Calculated properties

| crystal | space group | system | functional | remark | calculated VBM–CBM gap [eV] | lab value |
|---|---|---|---|---|---|---|
| alpha-NaAlO2 | - | +1% axial strain in the [1-100] direction | PBE0@PBE | - | 7.12 | - |
| YGe2SbTe5 | P3m1 | +0.8% uniaxial strain along [0001] | LDA | - | 0.45 | - |
| moncheite (PtTe2) | - | +2% axial strain in the [0001] direction | rev-vdW-DF2 | - | 0.00 | PtTe2 (1T monolayer, P-3m1): band gap = 0.51 eV (monolayer, film, scanning tunneling spectroscopy) |
| W2Se3Te | P3m1 | +1% biaxial strain in the (0001) plane, other dimensions held | PBE0@PBE | - | 1.90 | - |
| hexagonal BN | - | uniaxial strain ∥ [1-100]: +3.6%, transverse dimensions constant | GW (G0W0@PBE) | - | 4.84 | unstrained BN (hexagonal, P63/mmc): band gap = 6.4 eV (approximate) |
| rhombohedral Ba2LaTaO6 | R-3, No. 148 | - | HSE06 | - | 5.18 | - |
| PbSiS4 | I-4 | - | GLLB-SC | - | 1.86 | - |
| GaAlSb2 | P3m1 | - | GW (G0W0@PBE) | - | 0.71 | - |
| tetragonal ordered Hf0.5Ti0.5O2 | I-4m2, No. 119 | (001) biaxial strain, ε = +2.4% | PBEsol0 | - | 4.28 | Hf0.5Ti0.5O2 (orthorhombic, Pbcn): optical gap = 3.42 eV (film, annealed, indirect allowed transition, XPS Hf:Ti 0.38:0.62, optical absorption) |
| trigonal GeSSe | P3m1, No. 156 | - | PBE+D3 | doubtful: so small a gap may close between the k-points | 0.04 | - |
| monoclinic ordered Si0.75Ge0.25O2 | C2, No. 5 | - | PBE+D3 | - | 4.64 | - |
| MgCdSe2 | P3m1 | - | r2SCAN | - | 1.81 | - |
| rhombohedral PbAl2HfO6 | R32, No. 155 | - | PBEsol | - | 2.41 | - |
| orthorhombic BaGeO3 | Amm2, No. 38 | in the unit cell of BaSiO3 | HSE06@PBE | - | 3.87 | - |
| AlNi | R-3m | +4.5% biaxial strain in the (0001) plane, other dimensions held | r2SCAN | - | 0.00 | unstrained AlNi (CsCl structure, Pm-3m): band gap = 0 eV (metallic, no gap) |
| trigonal ordered MgS0.5Se0.25Te0.25 | P3m1, No. 156 | (0001) biaxial strain, ε = -1.5% | GW (G0W0@PBE) | - | 2.48 | - |
| K3Na2Br5 | I4/mmm | - | PBEsol | - | 4.01 | - |
| GaAlO3 | R32 | +1% biaxial strain in the (0001) plane | r2SCAN | - | 4.63 | GaAlO3 (alloy, R-3c): band gap = 6.45 eV (film, XPS energy-loss onset) |
| rhombohedral AlB5N6 | R32, No. 155 | (0001) biaxial strain, ε = -1% | GFN1-xTB (tight binding) | - | 2.25 | - |
| cubic ordered Ba0.5Sr0.5HfO3 | Fm-3m, No. 225 | (001) biaxial strain, ε = +3% | PBE | - | 3.45 | - |
| trigonal Te2SeO9 | P-3m1, No. 164 | external pressure of 4 GPa | SCAN | - | 0.00 | - |
| trigonal Mn2Pd | P-3m1, No. 164 | - | SCAN | doubtful | 0.00 | - |
| trigonal ordered MoSe0.25Te1.75 | P3m1, No. 156 | +1% axial strain in the [1-100] direction | HSE06@PBE | - | 0.86 | - |
| tetragonal Ca6N2PSb | P4/mmm, No. 123 | - | HSE06@PBE | - | 1.56 | - |
| Mg3ZnS4 | Cmmm | - | HSE06@PBE | - | 2.28 | - |
| trigonal ordered Sc0.25Al0.75N | P3m1, No. 156 | in the unit cell of GaAl3N4 | GW (G0W0@PBE) | - | 4.40 | - |
| CSi3 | P3m1 | - | PBE | - | 0.00 | - |
| trigonal Al3As2Sb | P3m1, No. 156 | (0001) biaxial strain, ε = -1% | PBEsol | - | 0.43 | - |
| trigonal MoSi3C4 | P3m1, No. 156 | sheared by +6.75% between the [11-20] and [1-100] axes | PBEsol | - | 0.00 | - |
| IrAsI | - | 2D form | r2SCAN | - | 0.00 | - |
| AlB5P6 | Cm | +1.6% uniaxial strain along [100], other dimensions held | PBEsol | - | 0.98 | - |
| hexagonal WP | P-6m2, No. 187 | - | PBEsol | - | 0.00 | WP (B31, Pnma): band gap = 0 eV (a metal, no gap) |